DFT results

Calculations on GaAlNAs in P3m1 with HSE yield a formation energy of -0.41 eV per atom.
With N12, we obtain for PdGaIn4 in #123 a volume of 22.9 Å³ per atom.
Calculations on LaNi2P2 in #139 with BEEF-vdW yield a lowest optical phonon at the zone centre (negative if imaginary) of 96.79 cm⁻¹.
With SG4, we obtain for Be2Zn2Te3S in Pm (remark: doubtful) a static dielectric constant of 10.5.
With WC, we obtain for Y3Ru2In in #123 a density of states within about 0.2 eV of the Fermi level of 0.537 states/eV per atom.
Experimentally, Cu2CdSiS4 (Pmn21) has a volume of 19.24 Å³/atom (diffraction). Calculations on wurtzite-stannite Cu2CdSiS4 with MACE-MPA-0 (machine-learned potential) yield a volume of 19.7 Å³ per atom.
With HSE, we obtain for Ga4Al2P3As3 in #115 a calculated smallest direct gap of 2.133 eV.
With HSEsol, we obtain for ZrAl2 in P6/mmm (-4.5% uniaxial strain along [1-100]) a volume of 17.4 Å³ per atom.